With DSH, we obtain for a neutral Cl vacancy defect in trigonal Rb2KRhCl6 (P-3m1) (30-atom cell) a theoretical widest DOS gap near the Fermi level E_F of 5.537 eV, a theoretical gap between the highest occupied and lowest unoccupied levels of 5.537 eV, a net spin magnetisation per cell of 1 Bohr magnetons and a max. atomic spin moment m_s of 0.816 Bohr magnetons.
With HSE06 hybrid DFT, we obtain for orthorhombic ordered Rb0.5K0.5AuS (Amm2) a theoretical widest DOS gap near the Fermi level E_F of 2.965 eV and a theoretical gap between the highest occupied and lowest unoccupied levels of 2.965 eV.
With DD-RSH-CAM+SOC, we obtain for tetragonal LiLa2AuO2Te2 (P-4m2) a theoretical widest DOS gap near the Fermi level E_F of 2.139 eV and a theoretical gap between the highest occupied and lowest unoccupied levels of 2.139 eV.
Calculations on MgGa2HfO6 (R3) with HSE06 hybrid DFT yield a theoretical widest DOS gap near the Fermi level E_F of 5.428 eV and a theoretical gap between the highest occupied and lowest unoccupied levels of 5.428 eV.
With HSE06 hybrid DFT, we obtain for a Na dopant on a Sr site (5-fold site) in orthorhombic Sr2HgP2 (Cmc2_1) (12.5% Na) a theoretical widest DOS gap near the Fermi level E_F of 1.010 eV and a theoretical gap between the highest occupied and lowest unoccupied levels of 0.000 eV.
Calculations on triclinic Ca4TiN4 (P-1) with AM05 yield a theoretical widest DOS gap near the Fermi level E_F of 1.570 eV and a theoretical gap between the highest occupied and lowest unoccupied levels of 1.570 eV.
With r2SCAN+D3(BJ), we obtain for a neutral O vacancy defect in triclinic V2OF4 (P-1) (28-atom cell) (remark: doubtful) a theoretical widest DOS gap near the Fermi level E_F of 0.527 eV.
With HSE06 hybrid DFT, we obtain for hexagonal tricalcium silicate (Ca3SiO5) (P6_3mc) a theoretical widest DOS gap near the Fermi level E_F of 4.454 eV and a theoretical gap between the highest occupied and lowest unoccupied levels of 4.454 eV.
Calculations on Mo substituting for Sn in chalcopyrite ZnSnP2 (I-42d) (1 in 10) with HSE06 hybrid DFT yield a theoretical widest DOS gap near the Fermi level E_F of 1.401 eV, a theoretical gap between the highest occupied and lowest unoccupied levels of 1.401 eV, a net spin magnetisation per cell of 2 Bohr magnetons and a max. atomic spin moment m_s of 1.360 Bohr magnetons. In the lab, undoped ZnSnP2 (chalcopyrite, I-42d) shows a band gap of 1.45 eV.
With HSE06 hybrid DFT, we obtain for a neutral P vacancy defect (next to 3 Al and 1 In) in triclinic ordered In0.5Al0.5P0.5As0.5 (P1) (32-atom cell) a theoretical widest DOS gap near the Fermi level E_F of 0.622 eV, a theoretical gap between the highest occupied and lowest unoccupied levels of 0.478 eV, a net spin magnetisation per cell of 1 Bohr magnetons and a max. atomic spin moment m_s of 0.118 Bohr magnetons.
Calculations on a Sc dopant on an In site in indium antimonide (InSb) (1 in 16) with HISS yield a theoretical widest DOS gap near the Fermi level E_F of 0.941 eV and a theoretical gap between the highest occupied and lowest unoccupied levels of 0.941 eV. In experiments on undoped InSb (sphalerite, F-43m), the band gap is 0.17 eV (300 K, direct).
With DFT (PBEsol), we obtain for monoclinic ordered GeS0.5Se0.5 (Cm) a theoretical widest DOS gap near the Fermi level E_F of 0.252 eV and a theoretical gap between the highest occupied and lowest unoccupied levels of 0.252 eV. As measured, GeS0.5Se0.5 (alloy, Pnma) has a band gap of 1.28 eV (optical absorption).